Calculated properties

Measurements on CsNdTe2 (R-3m) find a volume of 40.78 Å³/atom (diffraction).
Task: estimate the r2SCAN+rVV10 result for rhombohedral CsNdTe2 (cesium neodymium telluride) (R-3m, #166).
Answer: volume 41.1 Å³/atom

Q: What does DFT-r2SCAN give for hexagonal YHfTaB6 (yttrium hafnium tantalum boride) (P-6m2, #187)?
A: The volume is 10.2 Å³/atom.

Q: What does r2SCAN+rVV10 give for orthorhombic Ta2MoBSb (Cmcm, #63)?
A: The volume is 16.6 Å³/atom.

In the lab, TiNiSi (Pnma) shows a volume of 13.19 Å³/atom (diffraction).
Q: What does DFT-r2SCAN give for orthorhombic TiNiSi (Pnma, #62)?
A: The volume is 12.9 Å³/atom.

Task: estimate the r2SCAN+rVV10 result for monoclinic CsRbAg2PdTe3 (P21/m, #11).
Answer: volume 31.1 Å³/atom

Task: estimate the DFT-r2SCAN result for orthorhombic intermetallic BaAg3Al2 (Cmcm, #63).
Answer: volume 22.4 Å³/atom

Experimentally, K3VS4 (Pnma) has a volume of 27.56 Å³/atom (diffraction).
Task: estimate the r2SCAN+rVV10 result for orthorhombic potassium tetrathiovanadate (K3VS4) (Pnma, #62).
Answer: volume 26.9 Å³/atom

Q: What does revTPSS give for trigonal intermetallic Pd2Cu (P-3m1, #164)?
A: The volume is 13.6 Å³/atom.

Task: estimate the DFT-r2SCAN result for tetragonal intermetallic CuInPb2 (I4/mcm, #140).
Answer: volume 24.4 Å³/atom

Q: What does DFT-r2SCAN give for NbNi4IrCuTe2 (C2/m)?
A: The volume is 15.5 Å³/atom.

Task: estimate the DFT-PBEsol result for tetragonal SrIr2BeB (strontium iridium beryllium boride) (P4/mmm, #123).
Answer: volume 16.7 Å³/atom

Q: What does r2SCAN+U give for orthorhombic BaLa2NiO5 (barium lanthanum nickel oxide) (Immm, #71)?
A: The volume is 15.5 Å³/atom.

Task: estimate the DFT-r2SCAN result for orthorhombic CoRuAs2 (cobalt ruthenium arsenide) (Pmn21, #31).
Answer: volume 14.4 Å³/atom

Q: What does DFT-PBEsol give for trigonal Rb4ScHf2SnSbO12 (P3m1, #156)?
A: The volume is 14.0 Å³/atom.

In the lab, MnSiN2 (Pna21) shows a volume of 10.83 Å³/atom (diffraction).
Q: What does DFT-HSE06 give for orthorhombic manganese silicon nitride (MnSiN2) (Pna21, #33)?
A: The volume is 10.8 Å³/atom.

Task: estimate the rev-vdW-DF2 result for AuSb3I12Br8Cl24 (P-1).
Answer: volume 32.5 Å³/atom

Task: estimate the DFT-r2SCAN result for monoclinic YSeS (P21/c, #14).
Answer: volume 21.7 Å³/atom

Q: What does r2SCAN+rVV10 give for rhombohedral cadmium orthosilicate (Cd2SiO4) (R-3, #148)?
A: The volume is 13.7 Å³/atom.

Q: What does r2SCAN+rVV10 give for triclinic CuAl5Te4S4 (P1, #1)?
A: The volume is 25.1 Å³/atom.

Q: What does DFT-r2SCAN give for tetragonal ScTa4C5 (scandium tantalum carbide) (I4/m, #87)?
A: The volume is 11.2 Å³/atom.

Task: estimate the DFT-r2SCAN result for tetragonal NaTi3Ru2IrAlBi (I-4m2, #119).
Answer: volume 18.0 Å³/atom

Measurements on Sc2Ni21B6 (Fm-3m) find a volume of 10.25 Å³/atom (293 K, diffraction).
Task: estimate the DFT-r2SCAN result for τ-Sc2Ni21B6.
Answer: volume 9.9 Å³/atom

Task: estimate the DFT-HSE06 result for PbMn13SeS13 (P1).
Answer: volume 18.5 Å³/atom

Q: What does DFT-r2SCAN give for rhombohedral intermetallic La3Pt8Bi (R3m, #160)?
A: The volume is 20.0 Å³/atom.